1. TaCoNiPt (F4̄3m): LDA volume 12.7 Å³ per atom
2. RbTe (P-62m): CHGNet 0.3.0 (machine-learned potential) volume 49.4 Å³ per atom
3. Li₃NbS₂Se₂ (Cc): r²SCAN volume 29.0 Å³ per atom
4. Zr₄S₆SeTe (P3m1): SCAN+rVV10 volume 24.3 Å³ per atom
5. Y₈Pd (P6̄2m), -2.4% equibiaxial strain in (0001): r²SCAN volume 29.6 Å³ per atom
6. HfZrTa4Mo2C6 (Pm): PBEsol volume 12.2 Å³ per atom
7. SbIn₃S₄Te₂ (Cm): PET-OMAD-S+D3(BJ) (machine-learned potential) volume 28.9 Å³ per atom
8. CaMg₅AlGa (C2/c): r²SCAN volume 23.4 Å³ per atom
9. Al₂GaPAs₂ (Imm2): PET-OMat-S (machine-learned potential) volume 22.7 Å³ per atom
10. WMo2S2Se4 (Cm): GFN1-xTB (tight binding) (remark: doubtful: it relaxed to a cell whose proportions differ from the given one's by over 8%) volume 18.6 Å³ per atom
11. dry ice (CO₂): HSE06+D3 volume 15.1 Å³ per atom [experiment: volume 14.82 Å³/atom (150 K, diffraction)]
12. InScGe₂O₇ (C2): PBEsol volume 12.7 Å³ per atom
13. La2Te2S (R-3m), +1.5% biaxial strain in the (0001) plane: r2SCAN+D4 volume 36.5 Å³ per atom
14. Ta5Os (P4/mmm): PBEsol volume 16.9 Å³ per atom
15. V2MoS8 (Cmm2): r2SCAN+D3(BJ) volume 25.7 Å³ per atom
16. Pt₃Mn₄ (R3): r2SCAN+rVV10 (remark: not the ground state) volume 15.0 Å³ per atom